First-principles data

Compound, Space group, System, Functional, Remark, Work function [eV], observed
TiMoSi4, F222, "(110) surface, 8.2 Å film", PW91, -, 4.11, -
PdNiSi, Amm2, "(010) surface, 16.9 Å film", r2SCAN, -, 4.90, -
PtSn4, Ccce, "(001) face, 6.5-Å-thick slab", WC, -, 4.12, "PtSn4 (orthorhombic PtSn4, Ccce): work function = 4.7 eV (film, (010) face, photoemission secondary electron cut-off)"
MoPt2-type Ni2V, -, "(010) face, 3.5-Å-thick slab", r2SCAN, -, 4.60, -
As2Fe2Sr, I4/mmm, "(100) face, 7.9-Å-thick slab", PBE, -, 3.83, -
BCaGeP, P4/nmm, "(100) face, 10.0-Å-thick slab", MS2, -, 3.73, -
TiCo2Mn, Fm-3m, "(110) surface, 6.0 Å film", r2SCAN, doubtful, 4.54, -
FeMnTe2, P-3m1, "(11-20) face, 8.3-Å-thick slab", RPBE, -, 4.57, -
rocksalt CNb, -, "(001) face, 11.2-Å-thick slab", r2SCAN, -, 3.60, CNb (Fm-3m): work function = 4.02 eV (298 K)
Co2Rh, -, "slab model of the (001) surface, roughly 12 Å in thickness, corresponding to a {110} face of the cubic parent", PBE, -, 4.42, -
rhombohedral graphite (C), R-3m, "sheet, 5 layers", HSE06, -, 4.32, "C (P63/mmc): work function = 4.8 eV (film, 7 layers, Kelvin probe force microscopy in ultra-high vacuum)"
FeSe, P4/nmm, "sheet, 2 layers", rev-vdW-DF2, doubtful, 4.58, "FeSe (P4/nmm): work function = 5.05 eV (on the (001) face, by laser photoemission, on a cleaved crystal)"
C54 TiGe2, Fddd, "(010) surface, 10.7 Å film", LDA, -, 4.82, -
LaSn2, Cmmm, "(100) face, 6.8-Å-thick slab", PBEsol, -, 3.73, -
BiGa, P4/nmm, "(001) face, 9.4-Å-thick slab", LDA, -, 4.65, -
HfSi6Ta2, -, "slab model of the (001) surface, t_film ≈ 13 Å, surface ∥ parent {0001}_hex, Pt replacing the outermost Si", PBE, -, 4.79, -